DFT results

Task: estimate the r2SCAN result for PdF4 in Fdd2.
Answer: energy of formation -1.4 eV per atom

Task: estimate the r2SCAN result for RbAuO in I4/mmm.
Answer: energy of formation -0.9 eV per atom

Q: What does r2SCAN give for Ti2Sn in P6_3/mmc?
A: The energy of formation is -0.4 eV per atom.

Task: estimate the r2SCAN result for Pb3MgZnTe5 in R3m.
Answer: energy of formation -0.6 eV per atom

Task: estimate the r2SCAN result for CsCl-type AgCd.
Answer: energy of formation -0.1 eV per atom
When it is measured, the formation enthalpy is -18 kJ/mol.

Task: estimate the r2SCAN+rVV10 result for wolframite-type InVO4.
Answer: energy of formation -2.3 eV per atom

Task: estimate the r2SCAN+rVV10 result for BaCuP in P2_13.
Answer: energy of formation -0.9 eV per atom

Task: estimate the r2SCAN result for ScCuSn in F-43m.
Answer: energy of formation -0.6 eV per atom